First-principles data

Crystal, Space group, System, Theory, Remark, Result, observed
trigonal Te, P3121, -, MACE-MPA-0+D3(BJ) (machine-learned potential), doubtful: it relaxed to a cell whose proportions differ from the given one's by over 8%; without LO-TO splitting, highest Γ-point phonon frequency 97 cm^-1, "highest zone-centre phonon 142 cm⁻¹ (crystalline tellurium, Raman scattering)"
Ge3Si, R-3m, "+1.5% equibiaxial strain in (0001), other strain components zero", GFN1-xTB (tight binding), -, theoretical band gap 0.24 eV, -
Al12NbTaTi2, Pmmm, uniaxial strain ∥ [100]: +2%, GGA-PBEsol, -, atomic volume 15.8 Å^3/atom, -
TaBiS5, Pm, -, HSE, doubtful: the gap is so narrow that the bands may be crossed or inverted, theoretical band gap 0.09 eV, -
HfPtTi, Pnma, at p = 10 GPa, MACE-MPA-0 (machine-learned potential), -, atomic volume 17.2 Å^3/atom, -
As2BaO8Pb2, P1, -1% biaxial strain parallel to (010), GGA-PBEsol, -, electron band mass 0.49 m0, -
N6W5Zr, P-31m, -, WC, -, density of electronic states g(E) within roughly 0.4 eV on either side of the Fermi level 0.433 states/eV per atom, -
Cd2InGa3O8, R-3m, -, GGA-PBEsol, -, atomic volume 12.1 Å^3/atom, -
GeO8Si3, Immm, -, GGA-PBE, -, atomic volume 8.5 Å^3/atom, -
F6Pb2Zn, I4/mmm, -, r2SCAN+rVV10, -, atomic volume 13.5 Å^3/atom, -
Pb2SSe, Imma, -, LDA, doubtful: it includes the strain energy of another functional's geometry, energy relative to the ordered Pmm2 structure -8.012 meV per atom, -
HfSe4Ti, Pc, -, LAK, -, electron band mass 0.85 m0, -
TiNbCo4Al2, Pmm2, -2% uniaxial strain along [001], RPBE, -, theoretical band gap 0.00 eV, -
CaGeMg, F-43m, -, r²SCAN, -, atomic volume 25.8 Å^3/atom, -
Al3B5N8, Pmm2, -, PBE0@PBE, -, theoretical band gap 4.82 eV, -
Al2O6PbZr, I-42m, -, GGA-PBE, doubtful: it includes the strain energy of another functional's geometry, formation enthalpy -2.52 eV atom⁻¹, -
CoLa2NbS6, P4/mmm, -, MACE-MPA-0 (machine-learned potential), -, bulk modulus B0 85 GPa, -
Fe2Pt3Ni3, Pmmm, -, GGA-PBEsol, -, density of electronic states g(E) within roughly 0.2 eV on either side of the Fermi level 0.852 states/eV per atom; electron spin polarization in an energy window around EF -51.82 %; max. atomic spin moment ms 3.050 μ_B, -
CoH3Zr, Cmcm, AFM stacking of FM (001) layers, vdW-DF2, -, magnetic moment 0.00 Bohr magnetons per atom, -
SSeTeZn3, Imm2, -, PET-OMAD-S (machine-learned potential), -, atomic volume 23.0 Å^3/atom, -
GeHfO4, Cmmm, -, GGA-PBE, -, atomic volume 11.4 Å^3/atom, GeHfO4 (I41/a): volume 10.34 Å³/atom (diffraction)
InN4ScY2, R-3m, -, GGA-PBEsol, -, length of lattice vector a 3.354 Å; length of lattice vector c 32.17 Å; density 6.256 g/cc; average nearest-neighbor distance 2.338 Å, -
La2RuAlO6, P4/mmm, -, LDA, -, atomic volume 11.1 Å^3/atom, -
PtPd3Ge2Si2, Amm2, -, MACE-MPA-0 (machine-learned potential), without LO-TO splitting, highest Γ-point phonon frequency 288 cm^-1, -
Ti3NbO8, P2/m, +1.5% biaxial strain in the (100) plane, rVV10, -, strain energy 4.312 meV per atom; mean in-plane stress σ∥ (positive = tensile) 3.857 GPa, -
Bi2Sb4Te9, -, "sheet, +2% biaxial strain in its plane", HSE06@PBE, -, theoretical smallest direct gap 1.212 eV, -
CoFe2In, P4/mmm, -, GGA-PBE, -, minimum optical phonon frequency ω_min at the Γ point (imaginary modes negative) 81.96 cm^-1, -
Lu3Ni2Sn2, Pbcm, -, GGA-PBE, -, formation enthalpy -0.60 eV atom⁻¹, -
LuO4Ta, P-4m2, -, MACE-MPA-0 (machine-learned potential), -, minimum optical phonon frequency ω_min at the Γ point (imaginary modes negative) -123.4 cm^-1, -
MnZn4S5, P3m1, -2.4% biaxial strain in the (11-20) plane, GGA-PBE, -, atomic volume 20.1 Å^3/atom, -
SiSn, P63mc, -, LDA, -, atomic volume 26.2 Å^3/atom, -
Mo5Cr2, Fmmm, +2% biaxial strain in the (001) plane, GGA-PBEsol, -, density of electronic states g(E) within roughly 0.2 eV on either side of the Fermi level 0.759 states/eV per atom; strain energy 13.89 meV per atom; mean in-plane stress σ∥ (positive = tensile) 7.612 GPa, -